First-principles data

InLuO3 (P63cm) by HSE06 hybrid DFT -> net magnetization 0.00 Bohr magnetons per atom
low-temperature tetragonal La2NiO4 by r2SCAN+U -> cell volume per atom 13.7 Å3/atom [expt.: volume 13.51 Å³/atom (diffraction)]
Sr2Sc2Ge2O (I4/mmm) by Boltzmann equation in r2SCAN (remark: without scattering by electrons; metallic, and in good metals electrons carry most of the heat; the lattice part leaves out scattering by electrons, so may be too high) -> ratio of κ_L in the most conductive direction to that in the least conductive at 300 K (Boltzmann transport, r²SCAN) 3.24, minimum principal component of κ_ph(300 K) from the BTE at the r²SCAN level 2.60 W/mK, avg. lattice thermal conductivity (LTC) at 300 K with the r2SCAN meta-GGA 6.48 W/mK
Nb12Te16Tl (Cm) by r2SCAN+rVV10 -> G 41 GPa, modulus of elasticity in tension 102 GPa
AsInSe (Cmc21) by HSE06 hybrid DFT -> computed direct gap E_g^dir 1.71 eV
Se4Ti5 (I4/m) by r2SCAN meta-GGA -> G 41 GPa, modulus of elasticity in tension 100 GPa
CuBe2GaTe4 (I-4), temperature: 300 by r2SCAN meta-GGA -> c-axis phonon thermal conductivity κ_ph at T = 300 K (Boltzmann transport equation, r²SCAN meta-GGA) 16.95 W/mK
LuMn2O5 (Pbam) by r2SCAN meta-GGA -> bulk modulus K 184 GPa
(11-20) SeZn surface (P63mc) by r2SCAN meta-GGA -> specific surface energy 0.41 J m⁻² [expt.: SeZn (F-43m): surface energy 0.6 J/m² ((110) face, fracture energy, fracture experiments)]
(331) MgRhSb surface (F-43m) by r2SCAN meta-GGA -> specific surface energy 1.05 J m⁻²
CuGeSi2Sr2 (Fmmm) by DFT (PBEsol) -> resistivity of a square wire of width 8 nm at 300 K 85.6 micro-ohm cm
CuMn2O5 (C2/c) by r2SCAN+U -> ρ_calc 5.44 g/cm^3, E_compound − E_competing phases 82 meV/atom
(10-12) P2PrZn2 surface (P-3m1) by r2SCAN meta-GGA -> work function Φ 3.88 eV
1T-PdTe2 by phonons alone in r2SCAN, at 300 K -> mean free path of conduction electrons at 300 K with the r2SCAN meta-GGA 6.9 nm
Co4FeGa (C2/m) by Meep, on r2SCAN -> wire-grid extinction ratio (ER) at λ = 193 nm 24.1 dB, transmission of the wire grid at 193 nm 28 %
Zn4TeS3 (R3m) by r2SCAN+rVV10 -> ρ_calc 4.71 g/cm^3, E_compound − E_competing phases 63 meV/atom, cohesive energy 3.11 eV/atom